With transition-state theory on HSE06-D3(BJ)//r²SCAN+rVV10, we obtain for the reaction AlCH3(g) + H* → AlH(CH3)* (insertion in a surface bond) at a surface Si atom on H-covered (0001) face of 4H-SiC (0.98 nm² surface cell) (remark: not checked against measurements) a log10 of the rate of crossing the barrier in s⁻¹ (from the gas at 1 Torr, per free site, 1100 °C) of 1.9, a log10 of the rate of crossing the barrier in s⁻¹ (from the gas at 1 Torr, per free site, 1350 °C) of 2.1, a log10 of the rate of crossing the barrier in s⁻¹ (from the gas at 1 Torr, per free site, 1600 °C) of 2.3 and a log10 of the rate constant of crossing the barrier in s⁻¹ (from the adsorbed state, 1100 °C) of 9.5. With transition-state theory on HSE06-D3(BJ)//r²SCAN+rVV10, we obtain for the etch step (*Si)GeH(OH)2 → *SiH + Ge(OH)2(g) (Ge(OH)2 leaving) on Si(111) with every top Si atom bearing a single H (1.15 nm² surface cell) (remark: r2SCAN+rVV10 missed its lab check on barriers) a log10 of the rate constant of crossing the barrier in s⁻¹ (25 °C) of -16.5, a log10 of the rate constant of crossing the barrier in s⁻¹ (250 °C) of -3.9 and a log10 of the rate constant of crossing the barrier in s⁻¹ (600 °C) of 2.8. Calculations on a C atom (in a molecule with no bond to the surface; bonded to 3 H and O) of intact adsorbed Hf(MeCp)2Me(OMe) on amorphous SiO₂ with 4.1 OH groups/nm² (0.69 nm⁻² coverage) with PBEsol ΔSCF on r²SCAN+rVV10 geometries (remark: its lab check passed, but had no case like this; one small patch, and a learned potential made the glass; the surface is metastable, as it has a lower form) yield a core-level C 1s binding energy (from the vacuum level of the adsorbate-free surface, calibrated to one measured line) of 291.79 eV. With DFT-r2SCAN, we obtain for ruthenium interstitial in hydrogenated silicon nitride glass (SiN:H), 20 at.% hydrogen (charge state +3, averaged over the lowest-energy site in each cell) (remark: the glass is a bond-switching model; charge or spin leaves the guest in some cells; an electronic state is unsure; the guest binds to a flaw of the glass in some cells) a Bader charge of Ru of 0.77 e and a net spin moment of 1 μB. Calculations on a single Al atom adsorbed on monolayer 1T-PtSe₂ (unreacted with the surface) with r²SCAN+rVV10 (remark: this method missed its lab check) yield a binding energy against the free atom (positive if bound) of 2.02 eV. With a mean-field microkinetic model on optB88-vdW//rev-vdW-DF2 (worse than guessing on published processes), we obtain for thermal Rh ALD on Rh(111) (Rh(COD)Cp/purge/NH₃/purge/H₂/purge) (doses: 10 Pa for 2 s then 100 Pa for 10 s then 100 Pa for 10 s, with 5 s purges, cod: 1,5-cyclooctadiene) (remark: this model missed its lab check; the model has no sink for the precursor's carbon, so any that stays limits growth; no sign that the precursor is stable) a highest temperature of the ALD window (scanned from 50 to 400 °C) of 400 °C. With ωB97X-D3(BJ), we obtain for an intermediate of the gas-phase ligand exchange TiCl4 + AlI3 → TiCl3I + AlClI2 (singlet, with both the old and the new bonds) a Ti-Cl distance (bond that the reaction breaks) of 2.53 Å, a Ti-Cl Mayer bond order (bond that the reaction breaks) of 0.55, a Al-I distance (bond that the reaction breaks) of 2.59 Å, a Al-I Mayer bond order (bond that the reaction breaks) of 0.68, a Ti-I distance (bond that the reaction forms) of 2.71 Å and a Ti-I Mayer bond order (bond that the reaction forms) of 0.82. Calculations on an O atom (neighbours In at 2.10 Å (which has 5 O), In at 2.16 Å (4 O), In at 2.26 Å (6 O), In at 2.45 Å (6 O); 2.27 Å from the defect) at an O vacancy (charge +2; the missing O was bonded to 3 In; nearest metals In at 2.1 Å, In at 2.2 Å, In at 2.3 Å, In at 3.2 Å and In at 3.3 Å) in amorphous oxide with a metal composition of In:Ga:Zn = 3:1:1 with r²SCAN with half a core hole (remark: such values missed their lab check; a learned potential made the glass) yield a shift of the onset of the O K-edge absorption (relative to the same atom without the defect) of -0.66 eV and a shift of the centroid of the O K-edge absorption (relative to the same atom without the defect) of -0.19 eV. With ωB97X-D3(BJ), we obtain for the first-order saddle point on the gas-phase ligand-exchange pathway from Rh(CH₂CHCH₂)₃ + AlCl₃ to Rh(CH₂CHCH₂)₂Cl + Al(CH₂CHCH₂)Cl₂ (reaction step 1 of 2 on the singlet potential energy surface) a Al-C distance (bond that the reaction forms) of 2.05 Å and a Al-C Mayer bond order (bond that the reaction forms) of 0.75. Calculations on the gas-phase ion-pair formation e⁻ + Ni(EtCp)(OH) → Ni(EtCp)⁺ + OH⁻ + e⁻ with B2GP-PLYP-D3(BJ)//ωB97X-D3(BJ) (remark: not checked against measurements; a ground state's spin is unsure) yield a thermochemical threshold energy at 0 K of 9.01 eV. Calculations on the aqueous cleavage of the Zr-O bond of ZrF3-OZr(OH)3 (a cluster model of ZrO2) by water (3 further explicit waters, in pure water, hydrolysis) with PBE0-D3(BJ)/SMD//B3LYP-D4 (remark: this method missed its lab check; the metal has fewer neighbors than in many solids, so may react far more easily than its film; the metal may hold too few waters; ωB97M-V's barriers on metals are below measured ones; forms with a further bridge, which can be much lower, were left out) yield a Gibbs energy barrier at 25 °C (largest rise from the reactants or any minimum reached first) of 48.1 kJ/mol and a log10 of the Eyring rate per bond in s⁻¹ (25 °C, in pure water) of 4.4. With HSE06 ΔSCF on r²SCAN+rVV10 geometries, we obtain for a C atom (in C2H6Si; bonded to 3 H and Si; one of 2 alike) of the adsorbed product of the step O-H* + O-SiMe2(NMe2)* → (O)2SiMe2* + HNMe2 (earlier: SiMe2(NMe2)2 binds at O-H and loses NMe2 as HNMe2) on hydroxyl-covered (0001) face of alpha-Al₂O₃ bearing 15.3 bridged OH groups per square nanometre (0.73 nm⁻² coverage) (remark: its lab check passed, but had no case like this; the product may have lower forms) a core-level C 1s binding energy (from the vacuum level of the adsorbate-free surface, calibrated to one measured line) of 288.15 eV. With r²SCAN + T-matrix, we obtain for an antimony-on-arsenic substitution (Sb_As) in zinc-blende aluminum arsenide (charge-neutral) (remark: not checked against measurements) a resonant phonon-scattering frequency of 2.3 THz. With HSE06-D3(BJ)//r²SCAN+rVV10, we obtain for the reaction Co(HCOO)2* + 2 H* (on O) → Co vacancy holding 2 H + Co(HCOO)2(g) at a top Co atom (originally bonded to 5 O) on unpassivated CoO(100) surface (1.42 nm² surface cell) (remark: not checked against measurements; a structure isn't fully relaxed) a desorption energy of the etch product of 3.13 eV. Calculations on a free pair of neutral iron and hafnium atoms (pair energy minus the sum of the isolated-atom energies, lowest state found) with scalar-relativistic Hartree-Fock (remark: not checked against measurements) yield an interaction energy (0.3 Å apart) of 10257.8 eV, an interaction energy (0.35 Å apart) of 6802.0 eV, an interaction energy (0.4 Å apart) of 4592.2 eV, an interaction energy (0.45 Å apart) of 3181.7 eV, an interaction energy (0.5 Å apart) of 2267.2 eV and an interaction energy (0.6 Å apart) of 1218.0 eV. Calculations on the insertion reaction SiH₂I₂ + SiH₂ → SiH₃SiHI₂ in the gas phase with PBE0-D3(BJ)//ωB97X-D3(BJ) yield a reaction enthalpy at 298 K of -256.5 kJ/mol. Calculations on an isolated pair of neutral Kr and Zr atoms (lowest electronic state found) with scalar-relativistic r²SCAN yield an energy of the next electron configuration found above the lowest (0.3 Å apart) of 0.43 eV, an energy of the next electron configuration found above the lowest (0.45 Å apart) of 0.83 eV, an energy of the next electron configuration found above the lowest (0.5 Å apart) of 0.27 eV, an energy of the next electron configuration found above the lowest (0.6 Å apart) of 0.28 eV, an energy of the next electron configuration found above the lowest (0.7 Å apart) of 0.46 eV and an energy of the next electron configuration found above the lowest (0.8 Å apart) of 0.21 eV. With r²SCAN+rVV10, we obtain for a germanium-on-cadmium substitution (Ge_Cd) in wurtzite cadmium selenide (remark: this charge state isn't settled) a Bader charge of the Ge atom (defect charge +2) of 1.08 e and a Bader charge of the Ge atom (defect charge 0) of 0.76 e. With transition-state theory on optB88-vdW//r²SCAN+rVV10, we obtain for the reaction RuCp2 → C10H9Ru* + H* (by C-H scission; RuCp2 = bis(cyclopentadienyl)ruthenium) at a full inhibitor layer of ethanol (bound by EtOH → C2H5O* + ½ H2; 5.7 per nm²), less one molecule per cell, on clean Ru(0001) (supercell area 1.57 nm², p_gas = 10 Pa) (remark: not checked against measurements; from a constrained structure, not a true saddle; the inhibitors move aside, over an unknown barrier; the top may be a constrained point on the way into the layer; with estimated vibrations) a Arrhenius activation energy of the reaction from the adsorbed state (250 °C) of 0.43 eV, a log10 of the rate constant of the reaction from the adsorbed state in s⁻¹ (250 °C) of 7.9, a log10 of the reverse rate constant in s⁻¹ (250 °C) of 12.7 and a log10 of the reaction probability per collision (250 °C) of -2.8. With optB88-vdW//rev-vdW-DF2, we obtain for BHBr* dissociation to BH* + Br* at the (110) surface of molybdenum (remark: not checked against measurements) a reaction energy (each species adsorbed separately) of -0.93 eV. With RPBE, we obtain for rock-salt SnP (Fm-3m) a lattice constant a of 5.634 Å. When SnP (Fm-3m) is measured, a = 5.536 Å (NaCl type). With DFT-HSE06, we obtain for a vacancy on the O sublattice of bixbyite indium(III) oxide (q = +2) (remark: a lower structure may have been missed; this charge state may not be the stable one) a distance from the vacant site to O (the 3rd nearest O) of 2.65 Å and a distance from the vacant site to O (the 4th nearest O) of 2.70 Å. Calculations on a short-circuited NbN(111)/Zn₀.₆₇Mg₀.₃₃O(0001)/NbN(111) capacitor with a wurtzite film and N-terminated electrodes (film thickness 8 cation planes, less abundant cation ordered in zigzag chains, rock-salt-structured NbN strained in-plane to match the film, atomically sharp interfaces, single-domain state) with LDA on r²SCAN+rVV10 geometries (remark: the same calculation in r2SCAN+rVV10 missed its lab check; an electrode reconstructed; a band edge is near the Fermi level in r2SCAN+rVV10, so carriers may spill into the film; includes any change in the interface's bonding) yield a change in the electron barrier on polarization switching (pointing away from the electrode minus toward it) of -0.16 eV. Calculations on an O atom (bonded to 3 In and 1 Zn; 2.84 Å from the defect) at an O vacancy (charge +2; the missing O was bonded to 2 In and 1 Zn; nearest metals Zn at 2.0 Å, In at 2.4 Å, In at 2.6 Å, In at 3.1 Å and Zn at 3.1 Å) in amorphous oxide with a metal composition of In:Ga:Zn = 4:2:3 with LAK on r²SCAN geometries (remark: such values missed their lab check; a learned potential made the glass; the sign means little, as η is near 1) yield a quadrupole coupling C_Q of ¹⁷O of -1.77 MHz. Calculations on the aqueous conversion of [Sn(SO4)(OH)2(H2O)3] (octahedral, singlet, ligand bound by 1 sulfuryl O) to [Sn(SO4)(OH)2(H2O)2] (octahedral, singlet, ligand bound by 2 sulfuryl O) (balanced by liquid water; ligand, in any protonation state: sulfate) with LC-ωPBE-D3(BJ)/SMD//B3LYP-D4 with no outer waters (remark: not checked against measurements) yield a standard Gibbs energy change at 25 °C of 11.4 kJ/mol. With DFT-PBEsol, we obtain for GaAs (gallium arsenide) (No. 216) (held under 8 GPa hydrostatic compression) a lattice constant a of 5.488 Å. When GaAs (cubic zinc blende, F-43m) at ambient pressure is measured, a = 5.653 Å (XRD peak at bulk reference position). With harmonic transition-state theory on r²SCAN+rVV10//rev-vdW-DF2, we obtain for the elementary step cyclo[C(O)CCHCHCHCHCHCH]* → cyclo[C(O)CCCHCHCHCHCH]* + H* on the Cu(111) surface (remark: the same calculation in rev-vdW-DF2 missed its lab check on barriers) a log10 of the forward rate constant in s⁻¹ (200 °C) of 0.3, a log10 of the forward rate constant in s⁻¹ (300 °C) of 2.7, a log10 of the forward rate constant in s⁻¹ (400 °C) of 4.4 and a log10 of the backward rate constant in s⁻¹ (300 °C, per site at unit coverages) of 6.0. With r²SCAN on r²SCAN+rVV10 geometries, we obtain for a C atom (in C3H9Si; bonded to 3 H and Si; one of 3 alike) of the adsorbed product of the step O-H* + SiMe3(NMe2) → O-SiMe3* + HNMe2 on hydroxylated hexagonal La₂O₃(0001) with a surface OH concentration of 10.0 × 10¹⁴ cm⁻² (0.83 nm⁻² coverage) (remark: one of several forms of this termination; the surface is metastable, as it has a lower form; the product may have lower forms; a little less sure, as it converged slowly) a Bader charge of C (with the core hole, counting its charge) of -1.40 e and an adsorbate's gain of Bader electrons with the core hole (which overstates the charge transfer) of 0.10. Calculations on interstitial Ta in amorphous TaB₂ (relaxed from the largest voids, site-averaged) with PBEsol on r²SCAN geometries (remark: the same calculation in r2SCAN missed its lab check; a learned potential made the glass; single hops understate the barrier to diffusion) yield a barrier of the easiest single hop of 3.15 eV and a solution energy at the easiest hop's saddle (against bulk Ta) of 2.86 eV. Calculations on an unsupported 8-cation-layer (101) slab cleaved from ferroelectric o-Hf₀.₅Zr₀.₅O₂ (Pca21) (polar along c, Hf and Zr ordered in alternate layers, positive face with 2 adsorbed H₂O minus 1 H⁺, negative face with 2 adsorbed H₂O plus 1 H⁺, all per 37 Å²) with r²SCAN+rVV10 (remark: the same calculation in HSE06 missed its lab check; sensitive to the arrangement of H; the k-mesh can miss a band edge) yield an ionisation energy (from the bulk band edge, polarization's positive face) of 6.78 eV and an ionisation energy (from the bulk band edge, polarization's negative face) of 5.52 eV. With DFT-r2SCAN, we obtain for GaN (wurtzite) (ε_biax = -3%, (0001) film, single ferroelectric domain) (remark: not checked against measurements) an elastic constant C11 of 414 GPa, an elastic constant C12 of 180 GPa, an elastic constant C13 of 109 GPa, an elastic constant C33 of 467 GPa and an elastic constant C44 of 91 GPa. With ωB97M-V//ωB97X-D3(BJ), we obtain for the gas-phase reaction MoO2Br2 + SiH(OSiH3)3 → MoH(O)(OSi(OSiH3)3)Br2 (second reactant: a molecular model of a hydride; surface modeled: silica) (remark: not checked against measurements) an activation enthalpy at 298 K (from separated reactants, singlet path) of 64.8 kJ/mol.